## eulytite (Bi4Si3O12), point defect Mo_Si, 1 out of 6
hybrid DFT (HSE06) results
computed max. energy gap near EF: 2.781 eV
computed E_LUMO − E_HOMO: 2.118 eV
lab value: undoped Bi4Si3O12 (I-43d): optical gap = 4.35 eV (single crystal, transmission cut-off wavelength)

## orthorhombic CaTiO3 in Pnma, Zr substituting for Ti, 1 in 8
DFT (r2SCAN) results
computed max. energy gap near EF: 2.908 eV
computed E_LUMO − E_HOMO: 2.908 eV
lab value: undoped CaTiO3 (Pnma): band gap = 3.5 eV (approximate value)